DFT results

rhombohedral HfTa2NbC4 (11-20) (R3m, #160), 7.9 Å thick film
functional: PBEsol
vacuum work function: 3.82 eV

monoclinic CuIrS2 (P2/m, #10)
functional: HSE06
theoretical bandgap: 1.10 eV

tetragonal WRu3 (I4/mmm, #139)
functional: PBEsol
average volume per atom: 13.9 Å^3/atom

KTaO3 (Cmmm), neutral O vacancy (site 3 of 3), 30-atom cell
functional: PBEsol
remark: doubtful: the moment doesn't fit the electron count, so bands are partly filled on this k-mesh
cell spin magnetic moment: 1.042 Bohr magnetons
largest local magnetic moment (spin contribution): 0.063 Bohr magnetons

ε-indium(II) selenide, point defect Cd_In (site 2 of 2), substitution level 1/16
functional: HSE06+D3(BJ)
remark: doubtful
cell spin magnetic moment: 0.500 Bohr magnetons
largest local magnetic moment (spin contribution): 0.065 Bohr magnetons

orthorhombic Ga6As5Sb (Pmm2, #25), point defect Sb_As^× (site 2 of 3), 24-atom supercell, elemental reference states
functional: PET-OMat-S (machine-learned potential)
E_f: 0.55 eV

monoclinic InGaAl2O6 (001) (C2/c, #15), 10.4 Å thick film
functional: r2SCAN
ionization energy: 7.18 eV

trigonal Hf5Si4 (P-31m, #162), point defect V_Hf^× (8-fold site), 54-atom cell, Si-rich growth conditions
functional: r2SCAN
E_f: 1.50 eV

tetragonal Pd2MnTe4 (I41/amd, #141), point defect Sb_Te, substitution level 1/16
functional: vdW-DF-cx
density of states N(E) averaged over approximately EF ± 0.4 eV: 0.642 states/eV per atom
spin polarization around the Fermi energy: -12.86 %
cell spin magnetic moment: 10.36 Bohr magnetons
largest local magnetic moment (spin contribution): 3.231 Bohr magnetons

cubic niobium stannide, point defect Co_Sn, substitution level 1/8
functional: PBEsol
density of states N(E) averaged over approximately EF ± 0.4 eV: 1.126 states/eV per atom

TaRh3, (0001) film, about 11 Å thick, with Cu for the outermost Rh
functional: PBEsol
vacuum work function: 4.67 eV

skippenite (Bi2Se2Te) (R-3m), Ru substituting for Bi, 1 in 14
functional: LDA
remark: doubtful: the moment doesn't fit the electron count, so bands are partly filled on this k-mesh
theoretical maximum gap around the Fermi energy: 0.337 eV
theoretical energy separation between the highest filled and lowest empty states: 0.000 eV
measured: undoped Bi2Se2Te (alloy, R-3m): band gap 0.25 eV (ARPES at 10-80 K)

Zr3Ti3SiAs2 (P31m), P substituting for As, 1 in 6
functional: r2SCAN+D3(BJ)
substitution energy: -0.41 eV

orthorhombic BaGa2Al4 (Cmmm, #65)
functional: r2SCAN
remark: doubtful
density of states N(E) averaged over approximately EF ± 0.2 eV: 0.282 states/eV per atom

tetragonal CuSnSb2 (110) (I-42d, #122), 6.5 Å thick film
functional: HSE06
vacuum work function: 4.98 eV

monoclinic NbTeBr3 (P2/c, #13), point defect As_Te, substitution level 1/8
functional: mBEEF
cell spin magnetic moment: 1 Bohr magnetons
largest local magnetic moment (spin contribution): 0.401 Bohr magnetons